Calculated properties

* B2 F7 Rb1 in Cm: DFT (r2SCAN) high-frequency dielectric constant ε_∞ 1.81
* Ga2 K1 in Imma: DFT-PBE average volume per atom 26.0 Å^3/atom
* CaNH (calcium imide) in R3m: hybrid DFT (HSE06) calculated E_gap 3.08 eV
* Li2 O6 Te1 Zr1 in R3: r2SCAN+rVV10 magnetic moment 0.00 μ_B/atom
* LaCd2SbO6 in R3: hybrid DFT (HSE06) E_form -1.86 eV per atom
* Y₂O₂S (yttrium oxysulfide) in P6₃/mmc: DFT (r2SCAN) E_form -3.50 eV per atom
* Ba1 Zn1 in Pm3̄m, compare: mixture: BEEF-vdW BEEF-vdW formation energy -0.262 eV per atom, BEEF-vdW ensemble standard deviation of the formation energy 0.126 eV per atom, uncertainty in the energy above the competing-phase mixture 37 meV per atom, ensemble fraction with E < E(competing-phase mixture) 87 %
* CaPO₃F (calcium monofluorophosphate) in P2₁/m: DFT (r2SCAN) E_form -3.06 eV per atom
* Be1 Re3 Si2 Ti3 in P6̄2m: isotropic Eliashberg theory in PBEsol superconducting transition temperature from isotropic Eliashberg theory 1.2 K
* Au1 Na1 Te1 in Cmcm: r2SCAN+rVV10 average volume per atom 28.1 Å^3/atom [experimental value: Au1 Na1 Te1 (P63/mmc): volume 25.54 Å³/atom (diffraction)]
* As1 C1 Zr2 in P6₃/mmc: DFT (r2SCAN) intrinsic resistivity at 300 K 40.4 μΩ-cm
* Ru3 Sn7 in Im3̄m: DFT (r2SCAN) average volume per atom 20.8 Å^3/atom [experimental value: volume 20.46 Å³/atom (293 K, diffraction)]
* Ba1 F6 Pb2 in I4/mmm: DFT (r2SCAN) high-frequency dielectric constant ε_∞ 2.86
* Pt1 Sc1 Zn1 in Cmcm: DFT-PBEsol ρ(300 K) with SOC for 8 nm × 8 nm wire 22.6 μΩ-cm
* Ba2 Na1 Tl9 in P4/mmm: DFT-PBEsol average volume per atom 29.9 Å^3/atom
* CuHgSeCl in Pbam: hybrid DFT (HSE06) calculated E_gap 1.59 eV